First-principles data

Na3Li(C2O4)2 (No. 1) / HSE06 / calculated least direct gap 5.09 eV
Ta2O5 (ditantalum pentoxide) (No. 221) / HSE06 / calculated least direct gap 3.81 eV / calculated band gap with spin-orbit coupling 3.79 eV / density 3.31 g/cm³ / energy above competing phases 210 meV/atom; vs measured: Ta2O5 (Amm2): band gap 4.0 eV (powder, diffuse reflectance); Ta2O5 (phase not stated): band gap 4.0 eV (n-type); Ta2O5 (α (tetragonal)): density 8.37 g/cm³ (296 K)
CaPbGeO4 (Pnma) / HSE06 / calculated least direct gap 4.29 eV
PbS3 (P21/m) / HSE06 / calculated least direct gap 0.70 eV
Cs2MgTe2 (No. 72) / r²SCAN / calculated least direct gap 3.00 eV / calculated band gap with spin-orbit coupling 2.74 eV
WMoO6 (Pc) / HSE06 / calculated least direct gap 3.08 eV
BaO (baria) (No. 216) / HSE06 / calculated least direct gap 4.94 eV; vs measured: BaO (NaCl type, Fm-3m): smallest direct gap 3.98 eV (single crystal, 2 K, direct gap at X point)
Rb2MgCdF6 (No. 123) / r²SCAN / calculated least direct gap 5.93 eV
KTaN2 (No. 61) / HSE06 / calculated least direct gap 3.75 eV / calculated band gap with spin-orbit coupling 3.71 eV; vs measured: band gap 2.5 eV (powder, diffuse reflectance)
TlInS2-III (P63/mmc) / r²SCAN+rVV10 / calculated least direct gap 1.66 eV; vs measured: TlInS2 (layered, C2/c): smallest direct gap 2.58 eV (10 K, absorption and reflection spectroscopy)
Ag2CuAsS4 (No. 82) / HSE06 / calculated least direct gap 1.34 eV / calculated band gap with spin-orbit coupling 1.33 eV
KNaZnB2O5 (No. 2) / HSE06 / calculated least direct gap 5.76 eV